MgMnO3 in R-3 was studied in PBEsol, where its cell length a equals 4.927 Å, its cell length c equals 13.67 Å, its density ρ equals 4.410 g/cm^3 and its ⟨d_NN⟩ equals 1.908 Å. In experiments on it, a = 4.945, c = 13.73 Å (trigonal).
Within PBEsol, NiSi in Pmmn (-1.2% uniaxial strain along [010]) is found to have a cell length a of 2.989 Å, a length of lattice vector b of 3.232 Å, a cell length c of 4.679 Å, a density ρ of 6.374 g/cm^3, a ⟨d_NN⟩ of 2.336 Å and a distance from silicon to the closest atom in its first coordination shell of 2.336 Å. In experiments on NiSi (Pmmn), a = 3.027 Å (powder XRD, on the paper's own axes). In experiments on unstrained NiSi (B31 (MnP type), Pnma), the density is 5.86 g/cm³.
Within PBE, Mn3IrAl3Sn in P-6m2 (-2.4% biaxial strain in the (0001) plane) is found to have a cell length a of 5.256 Å, a cell length c of 4.627 Å, a density ρ of 8.353 g/cm^3, a ⟨d_NN⟩ of 2.600 Å, a distance from iridium to the closest atom in its first coordination shell of 2.628 Å and a d_max from Ir to its first coordination shell of 2.763 Å.
Within PBE, Ba₂O₆SnTi in P4/mmm is found to have a cell length a of 5.803 Å, a cell length c of 4.126 Å, a density ρ of 6.421 g/cm^3, a ⟨d_NN⟩ of 2.197 Å, a distance from tin to the closest atom in its first coordination shell of 2.063 Å and a d_max from Sn to its first coordination shell of 2.108 Å.
F₂LiRb in C2/c (uniaxially strained by +1.6% along [100]) was studied in PBEsol, where its cell length a equals 5.880 Å, its length of lattice vector b equals 11.07 Å, its cell length c equals 7.742 Å, its density ρ equals 3.457 g/cm^3, its ⟨d_NN⟩ equals 2.075 Å and its distance from lithium to the closest atom in its first coordination shell equals 1.816 Å. When F2LiRb (C2/c) is measured, a = 5.83, b = 11.16, c = 7.86 Å (diffraction, on the paper's own axes).
Ba₃C in P6₃/mcm (ε_biax = -0.5% in the (0001) plane) was studied in PBE, where its cell length a equals 7.740 Å, its cell length c equals 7.372 Å, its density ρ equals 3.682 g/cm^3, its ⟨d_NN⟩ equals 2.815 Å, its distance from barium to the closest atom in its first coordination shell equals 2.815 Å and its d_max from Ba to its first coordination shell equals 2.815 Å.
LiV3Zn2O8 in C2/m was studied in PBE+U, where its cell length a equals 10.26 Å, its length of lattice vector b equals 6.031 Å, its cell length c equals 5.964 Å and its conventional-cell β equals 125.3 degrees.
Within PBE, FeNb₅Sn₂ in I4/mcm is found to have a cell length a of 10.78 Å and a cell length c of 5.055 Å.
Hf2Zr3TiN6 in Cm (+1.5% biaxial strain in the (001) plane) was studied in PBEsol, where its cell length a equals 10.69 Å, its length of lattice vector b equals 3.215 Å, its cell length c equals 8.964 Å, its density ρ equals 9.162 g/cm^3, its ⟨d_NN⟩ equals 2.216 Å and its distance from nitrogen to the closest atom in its first coordination shell equals 2.184 Å.
BaSrRu2O6 in Fm-3m was studied in PBEsol, where its cell length a equals 7.890 Å, its density ρ equals 7.074 g/cm^3 and its ⟨d_NN⟩ equals 2.136 Å.
HfSi₄Zr in Pmma was studied in PBE, where its cell length a equals 3.671 Å, its length of lattice vector b equals 3.692 Å, its cell length c equals 14.69 Å, its density ρ equals 6.372 g/cm^3, its ⟨d_NN⟩ equals 2.578 Å and its distance from silicon to the closest atom in its first coordination shell equals 2.410 Å.
AlB2-type B₂Y was studied in PBE, where its cell length a equals 3.292 Å, its cell length c equals 3.851 Å, its density ρ equals 5.077 g/cm^3, its ⟨d_NN⟩ equals 2.169 Å, its distance from yttrium to the closest atom in its first coordination shell equals 2.706 Å and its d_max from Y to its first coordination shell equals 2.706 Å. Experimentally, B2Y (P6/mmm) has a = 3.304, c = 3.846 Å (diffraction) and a density of 5.05 g/cm³ (AlB2 type, calculated from lattice parameters).